otavite (cadmium carbonate), -0.75% biaxial strain in the (10-10) plane
functional: DFT-PBE
mean atomic volume: 12.0 Å^3/atom
measured: unstrained CdCO3 (R-3c): volume = 11.39 Å³/atom (diffraction)

Co$_{2}$SrAs$_{2}$ (I4/mmm)
functional: DFT-PBEsol
mean atomic volume: 17.6 Å^3/atom

TiSiC$_{2}$ (P3m1)
functional: DFT (r2SCAN)
mean atomic volume: 11.7 Å^3/atom

AlTaTiC (P6$_{3}$mc)
functional: DFT-PBE
mean atomic volume: 14.2 Å^3/atom